According to MACE-MPA-0 (machine-learned potential), Mg2Co intermetallic (#180) has a mean atomic volume of 17.2 Å³ per atom.
At the DFT-PBE level, BaNi4Sn2 intermetallic (#140) shows a mean atomic volume of 18.0 Å³ per atom.
At the PET-OMAD-S (machine-learned potential) level, GeSi5 (P3m1) shows a mean atomic volume of 20.4 Å³ per atom.
According to MS2, Ni3Si (Pm-3m) has a computed band gap of 0.00 eV. As measured, it has a band gap of 0 eV (metallic, no gap).
According to SevenNet-0 (machine-learned potential), Ta6O13 (C2/m) has a wavenumber of the lowest-lying optical phonon at the Brillouin zone centre (negative if imaginary) of -37.90 cm^-1.
At the PBE+D3(BJ) level, gallium(II) sulfide (GaS) (#194) (initialized in the NiAs-type phase) shows a computed band gap of 0.00 eV. In experiments on GaS (beta polytype, hexagonal, P63/mmc), the band gap is 2.53 eV (300 K, photomodulated reflectance).
According to DFT-PBE, HfTaNbC3 (hafnium tantalum niobium carbide) (#164) (33% unlike-species pairs, P-3m1 ordering) has a mean atomic volume of 11.6 Å³ per atom.
At the MACE-MPA-0 (machine-learned potential) level, HfTiN2 (hafnium titanium nitride) (#187) (remark: without LO-TO splitting) shows a highest phonon wavenumber at q = 0 (without LO–TO splitting) of 597 cm^-1.